[r2SCAN+SOC] WPt2 [Immm], -2.25% uniaxial strain along [100], other dimensions held: average DOS within approximately ±0.2 eV of the Fermi level = 0.514 states/eV per atom, ⟨v_F⟩ = 5.802 10⁵ m/s, energy relative to the unstrained structure = 13.47 meV/atom, uniaxial stress (tension positive) = -13.38 GPa
[DFT (r2SCAN)] W2NbAl [P42/mmc]: phonon resistivity ρ_ph perpendicular to c at T = 300 K = 61.93 μΩ-cm, phonon-limited resistivity along the c axis at 300 K = 41.00 μΩ-cm, electron-phonon coupling constant λ = 0.349, electron mean free path at 300 K = 6.105 nm
[DFT (PBEsol)] Ca2BN2H [R-3m]: average volume per atom = 15.2 Å3/atom [experiment: Ca2BN2H (Pnma): volume 14.04 Å³/atom (diffraction)]
[HSE06+D3(BJ)] ZrOHI [R-3m]: calculated band gap = 2.98 eV
[r2SCAN-L] LiYCu4 [F-43m]: average DOS within approximately ±0.2 eV of the Fermi level = 0.646 states/eV per atom
[DFT (PBEsol)] Pb2HfTiO6 [R3]: C13 = 19.54 GPa, C33 = 13.21 GPa, C44 = 16.39 GPa, Poisson's ratio (Voigt–Reuss–Hill average) = 0.238, polycrystalline longitudinal elastic wave velocity v_l = 3.019 km/s, shear sound speed (polycrystalline) = 1.770 km/s
[hybrid DFT (HSE06)] iron monoaluminide [Imma], +2% equibiaxial strain in (001) (remark: doubtful: it relaxed to a cell whose proportions differ from the given one's by over 8%): average DOS within approximately ±0.2 eV of the Fermi level = 0.303 states/eV per atom, electron spin polarization in an energy window around E_F = -47.21 %, maximum spin magnetic moment on a single atom = 2.879 Bohr magnetons, energy relative to the unstrained structure = 6.499 meV/atom, average of the two in-plane principal stresses (tension taken as positive) = 3.587 GPa [experiment: unstrained FeAl (Pm-3m): ordered moment 0 μB (for Fe)]
[DFT (PBEsol)] ZnIn2SnN4 [I-4] (remark: without LO-TO splitting): top zone-centre optical mode = 606 cm^-1
[PBE0] HgBe4S5 [I-4m2], [110] axis strained uniaxially by -2%: calculated band gap = 3.79 eV
[MACE-MPA-0 (machine-learned potential)] LaRh2Si2C [I4/mmm], constrained to the LaRh2Si2N lattice: lowest zone-centre optic mode frequency (negative when imaginary) = 69.08 cm^-1
[hybrid DFT (HSE06)] BaAu2BAs [I4mm]: calculated band gap = 0.00 eV
[DFT (r2SCAN)] Ta2Co3Al [Cmmm]: lowest zone-centre optic mode frequency (negative when imaginary) = 47.92 cm^-1
[AM05] MnP-type nickel germanide: average DOS within approximately ±0.2 eV of the Fermi level = 0.319 states/eV per atom
[DFT (PBEsol)] CuGa3P2S2 [P-4m2]: lowest zone-centre optic mode frequency (negative when imaginary) = 72.30 cm^-1
[DFT (r2SCAN)] Zn4Hg2Se2TeS3 [C2]: bulk modulus B = 62 GPa
[DFT (PBEsol)] AgAl5 [P1], on the lattice of MgAl5: mean distance to the closest neighbouring atom = 2.838 angstrom, mean distance d_avg of the 12 nearest atoms from the Ag site = 2.897 angstrom
[DFT (r2SCAN)] Ge2Sn4SiC [Amm2], -0.8% uniaxial strain along [100] (remark: without LO-TO splitting): top zone-centre optical mode = 488 cm^-1
[hybrid DFT (HSE06)] Co5Pt [Cmmm]: calculated band gap = 0.00 eV
[hybrid DFT (HSE06)] InAlSb2 [P-4m2]: calculated smallest direct gap = 1.154 eV
[r2SCAN-L] SiSSe [Ima2]: calculated smallest direct gap = 2.612 eV
[revTPSS] MgCa3O4 [Cmmm]: calculated smallest direct gap = 4.025 eV
[CHGNet 0.3.0 (machine-learned potential)] silicon carbide [Imm2], +0.75% equibiaxial strain in (010): average volume per atom = 11.0 Å3/atom [experiment: unstrained SiC (24-layer polytype, R3m): volume 10.37 Å³/atom (diffraction)]
[DFT (r2SCAN)] La2Al2S [R-3m]: phonon resistivity ρ_ph perpendicular to c at T = 300 K = 60.24 μΩ-cm, phonon-limited resistivity along the c axis at 300 K = 58.96 μΩ-cm, electron-phonon coupling constant λ = 0.445, electron mean free path at 300 K = 5.968 nm
[PET-OMAD-S+D3(BJ) (machine-learned potential)] TiOsIrAl [F-43m]: bulk modulus B = 252 GPa